Calculated properties

compound & space group & case & method & remark & result & expt. \\
\hline
Nb3Cu & Pm-3n & on the lattice of Nb3Au & HSE06 & doubtful: the k-mesh, or the interpolation on it, may be too coarse & shear modulus (VRH average) 35.41 GPa; VRH Young's modulus 97.79 GPa; elastic constant C11 177.6 GPa; elastic constant C12 116.2 GPa; elastic constant C44 38.96 GPa & - \\
Sn4Ge3Si3 & Imm2 & -4.5% biaxial strain in the (001) plane & MS2 & - & atomic volume 25 Å^3/atom & - \\
Cu7In & Fm-3m & - & GFN1-xTB (tight binding) & - & longitudinal sound speed in the polycrystalline material 3.662 km s⁻¹; aggregate shear-wave velocity V_S 1.595 km s⁻¹; θ_D from elastic constants 218.2 K & - \\
Sr4InSi3 & Pmm2 & - & PBEsol & - & computed energy band gap 0.0 eV & - \\
ErZrBi & P4/nmm & - & MS-B86bl & - & degree of spin polarisation around E_F -66.48 %; largest local magnetic moment (spin contribution) 2.493 μB & - \\
Pb2ZrO2Se2 & I4/mmm & - & HSE06 & - & computed energy band gap 1.8 eV & - \\
Sr12Si3GeO4 & Pm & - & r²SCAN & - & hole effective mass (harmonic mean over directions) 0.205 mₑ & - \\
UNi2P2 & I4/mmm & +2.25% uniaxial strain along [110] & HISS & - & net magnetic moment μ 0.5 μ_B/atom & - \\
Cd2Ti2SnO8 & C2/m & - & LC-ωPBE & - & computed energy band gap 9.8 eV & - \\
Nb2VMn3 & P63/mmc & spins parallel & PBEsol & - & a-axis lattice constant 4.879 Å; c-axis lattice parameter 7.707 Å; ρ 8.396 g/cm^3; average nearest-neighbour interatomic distance 2.500 Å & - \\
Fe7Mn3PdNi3 & P4mm & - & r²SCAN & doubtful & atomic volume 12 Å^3/atom & - \\
InTaO4 & Cmcm & -2.4% biaxial strain in the (001) plane & r²SCAN & - & atomic volume 14 Å^3/atom & unstrained InTaO4 (P2/c): volume = 11.98 Å³/atom (diffraction) \\